Simulation summary

We ran PBE on the indium gallium aluminum phosphide In2GaAl2P5 (No. 8) and found that its ΔHf is -0.4 eV/atom.
We ran PBEsol on Cu6P3As (No. 166) and found that its ΔHf is 0.1 eV/atom.
When Cu3BiP2Cl2 (No. 42) is calculated with PBE, the ΔHf is -0.1 eV/atom.
When the yttrium hafnium titanium oxide Y2HfTiO7 (No. 8) is calculated with r2SCAN, the ΔHf is -3.7 eV/atom.
We ran AM05 on BiI (F-43m) (remark: doubtful: it includes the strain energy of another functional's geometry) and found that its ΔHf is 0.5 eV/atom. Experiment gives BiI (C2/m) a formation enthalpy of -13.33 kcal/mol (298 K).
We ran SCAN on SnSi3Ge4 (No. 8) (ordered, space group Cm, 46% unlike pairs) (remark: doubtful: it includes the strain energy of another functional's geometry) and found that its ΔHf is 0.1 eV/atom.
We ran PBE+D3(BJ) on WReS3Te (P3m1) and found that its ΔHf is -0.4 eV/atom.
When PtNiGeSi (No. 6) is calculated with PBE, the ΔHf is -0.4 eV/atom.
We ran PBE+U on HoFeO3 (Pnma) and found that its ΔHf is -2.9 eV/atom. Experiment gives it a formation enthalpy of -2.828 eV/atom (298.15 K, solid-state electrochemical cells and DSC).
When Cd4Te3Se (No. 215) is calculated with LDA, the ΔHf is -0.4 eV/atom.
When CuTe (P63/mmc) is calculated with LDA (remark: doubtful: it includes the strain energy of another functional's geometry), the ΔHf is 0.0 eV/atom. When CuTe (Pmmn) is measured, the formation enthalpy is -6 kcal/mol, or -0.13 eV/atom (298 K).
When the Ta-Nb-Ni compound Ta3NbNi8 (No. 156) is calculated with PET-OMat-S (machine-learned potential), the ΔHf is -0.2 eV/atom.